According to PBE+D3, L12 AuCu₃ (Pm3̄m) has a volume of 13 Å³/atom. Measurements on it find a volume of 13.08 Å³/atom (diffraction).

According to vdW-DF-cx, 1T-TiTe2 (P-3m1) has a volume of 26 Å³/atom. When it is measured, the volume is 26.76 Å³/atom (diffraction).